Within PBE0@PBE, a free-standing 2D crystal of PbO (ε = +2% along the shortest lattice translation, zero transverse strain) is found to have a theoretical Eg^dir of 4.670 eV.

hexagonal CrWSb2Cl2 (space group P-6m2) was studied in PET-OMat-S (machine-learned potential) (remark: doubtful: it includes the strain energy of another functional's geometry), where its enthalpy of formation equals -0.18 eV per atom.

Within PBE, hexagonal Al4In6Co3 (space group P63/mmc) is found to have an a of 8.016 Å and a cell length c of 8.242 Å.

HfO2 (space group C2/m) (+1.6% biaxial strain in the (100) plane) was studied in PBE, where its theoretical Eg^dir equals 4.996 eV. Measurements on unstrained HfO2 (monoclinic, P21/c) find a smallest direct gap of 5.61 eV (powder, 300 K, diffuse reflectance).

GeTiO3 (space group Amm2) (at 16 GPa) was studied in mBJ, where its theoretical Eg^dir equals 2.689 eV.

Within r2SCAN, Mg2GeHfO6 (space group Cc) is found to have an average volume per atom of 12.6 Å³ per atom.

hexagonal Zn2La (space group P6/mmm) was studied in PBE, where its electronic density of states near the Fermi level (within about 0.2 eV) equals 0.827 states/eV per atom and its mean Fermi speed equals 4.020 10⁵ m/s.

Within rev-vdW-DF2, trigonal GeBi4Te7 (space group P-3m1) is found to have an average volume per atom of 33.4 Å³ per atom.

YGaAl6N8 (space group C2/m) was studied in MACE-MPA-0 (machine-learned potential), where its average volume per atom equals 9.6 Å³ per atom.

orthorhombic Zn3CaO4 (space group Amm2) was studied in r2SCAN, where its enthalpy of formation equals -1.94 eV per atom.

orthorhombic Sc2YN3 (space group Immm) (P = 4 GPa) was studied in PBE, where its average volume per atom equals 12.4 Å³ per atom.

trigonal Al4Se3S (space group P3m1) (-1% [11-20] uniaxial strain) was studied in PBE+D3(BJ), where its lowest Γ-point phonon frequency excluding acoustic modes (imaginary reported as negative) equals 20.80 cm⁻¹ and its one-third of the trace of the high-frequency dielectric tensor equals 6.582.

Within PBEsol, monoclinic MoW3Si8 (space group C2/m) (P = 2 GPa) is found to have an electronic density of states near the Fermi level (within about 0.4 eV) of 0.124 states/eV per atom.

Within LDA, orthorhombic TiSi (space group Cmmm) is found to have an electronic density of states near the Fermi level (within about 0.2 eV) of 0.550 states/eV per atom.

orthorhombic Zn3Cu2O5 (space group Imm2) was studied in PBE, where its average volume per atom equals 12.1 Å³ per atom.

In5PAs2Sb2 (space group Cm) (-3.6% biaxial strain in the (010) plane) was studied in PET-OMat-S (machine-learned potential), where its average volume per atom equals 30.1 Å³ per atom.